{"formula": "AuTe2I", "sg": "Pmma", "case": "+3% biaxial strain in the (010) plane", "xc": "GGA-PBEsol", "remark": "doubtful", "density of states within about 0.2 eV of the Fermi energy [states/eV per atom]": 0.108}
{"formula": "Ta6C2N", "sg": "P312", "case": "-0.75% equibiaxial strain in (0001)", "xc": "r2SCAN meta-GGA", "density of states within about 0.2 eV of the Fermi energy [states/eV per atom]": 0.289}
{"formula": "Ag3Bi2SbSe6", "sg": "P-3m1", "case": "shear strain of +2.4% between the [1-100] and [0001] directions", "xc": "GGA-PBE", "E_strained − E_unstrained [meV atom⁻¹]": 0.842, "τ_shear [GPa]": 0.460}
{"formula": "GeBi2S2Te2", "sg": "R-3m", "xc": "rev-vdW-DF2", "formation energy from the elements [eV/atom]": -0.09}
{"formula": "Cu3As (copper(I) arsenide)", "sg": "Pm-3m", "xc": "PET-OMAD-S (machine-learned potential)", "Voigt–Reuss–Hill shear modulus [GPa]": 34.20, "Young's modulus (Voigt–Reuss–Hill average) [GPa]": 94.01, "C11 [GPa]": 170.3, "C12 [GPa]": 102.3, "C44 [GPa]": 34.31, "Poisson's ratio (Voigt–Reuss–Hill average)": 0.375}
{"formula": "NaBiZr2O6", "sg": "P4/mmm", "xc": "GGA-PBE", "volume [A^3/atom]": 14.2}
{"formula": "HgBe3S3Se", "sg": "P3m1", "xc": "r2SCAN meta-GGA", "bulk elastic modulus [GPa]": 79}
{"formula": "Ba2FeNbO6 (barium ferroniobate)", "sg": "P4/mmm", "xc": "PET-OMat-S (machine-learned potential)", "remark": "not the ground state", "Voigt–Reuss–Hill shear modulus [GPa]": 87.53, "Young's modulus (Voigt–Reuss–Hill average) [GPa]": 217.0, "C11 [GPa]": 273.4, "C12 [GPa]": 89.07, "C13 [GPa]": 86.13, "C33 [GPa]": 195.5}
{"formula": "HfZrO4 (hafnium zirconate)", "sg": "Pc", "case": "at 2.5 GPa", "xc": "GGA-PBEsol", "remark": "doubtful", "hole effective mass mh* harmonically averaged over directions [m0]": 3.137}
{"formula": "cubic K2SiF6", "sg": "Fm-3m", "case": "-1.6% uniaxial strain along [001]", "xc": "GGA-PBE", "E_strained − E_unstrained [meV atom⁻¹]": 0.497, "uniaxial stress σ (positive in tension) [GPa]": -0.374}
{"formula": "ReW2O9", "sg": "P-3m1", "case": "[11-20] axis strained uniaxially by -1%", "xc": "GGA-PBE", "volume [A^3/atom]": 13.9}
{"formula": "TaAl12", "sg": "Im-3", "xc": "r2SCAN+rVV10", "density of states within about 0.4 eV of the Fermi energy [states/eV per atom]": 0.441}
{"formula": "BaPbTi2O6", "sg": "Amm2", "xc": "r2SCAN meta-GGA", "crystallographic density Dx [g cm⁻³]": 6.972, "mean nearest-neighbor separation [Å]": 2.034, "unit-cell parameter a [Å]": 7.880, "lattice parameter b [Å]": 5.662, "length of lattice vector c [Å]": 5.725, "mean distance between the lead site and the 5 closest atoms [Å]": 2.601}
{"formula": "Sc2H3P3O9", "sg": "P63/m", "case": "+1.5% equibiaxial strain in (0001)", "xc": "HSE06 hybrid DFT", "computed lowest direct bandgap [eV]": 6.651}
{"formula": "RhCu5Al2", "sg": "R-3m", "xc": "PET-OMat-S (machine-learned potential)", "bulk elastic modulus [GPa]": 148}
{"formula": "Na2TaNbO6", "sg": "P4/mmm", "xc": "GGA-PBE", "remark": "without LO-TO splitting", "highest-frequency Γ mode without LO–TO splitting [cm⁻¹]": 856}
{"formula": "tetragonal germanium(IV) oxide", "case": "+1.6% strain along the [100] axis, no transverse cell relaxation", "xc": "GW (G0W0@PBE)", "computed lowest direct bandgap [eV]": 2.855, "expt.": "unstrained GeO2 (rutile, P42/mnm): band gap = 4.68 eV (10 K, optical absorption)"}
{"formula": "Cd2HgSe3", "sg": "P3m1", "xc": "r2SCAN+D3(BJ)", "volume [A^3/atom]": 28.6}
{"formula": "RbLiAu2", "sg": "P4/mmm", "case": "at 8 GPa", "xc": "BLYP", "volume [A^3/atom]": 20.9}
{"formula": "TiWTaC3", "sg": "C2/m", "xc": "GGA-PBEsol", "formation energy from the elements [eV/atom]": -0.56}
{"formula": "ZrTaSiGe", "sg": "Pmn21", "xc": "PET-OMat-S (machine-learned potential)", "formation energy from the elements [eV/atom]": -0.36}
{"formula": "Sr2PbZrO6", "sg": "Fm-3m", "case": "at 5 GPa", "xc": "GGA-PBEsol", "effective mass of electrons [m0]": 0.38}
{"formula": "thortveitite-type manganese(II) pyrovanadate", "xc": "PBE0", "highest spin moment of any atom [Bohr magnetons]": 4.477, "expt.": "Mn2V2O7 (alpha, triclinic, P-1): ordered moment = 5.19 μB (single crystal, for Mn, 4 K, single-crystal neutron diffraction refinement)"}
{"formula": "Cs5SeCl3", "sg": "P-62m", "xc": "PW91", "effective mass of electrons [m0]": 0.62}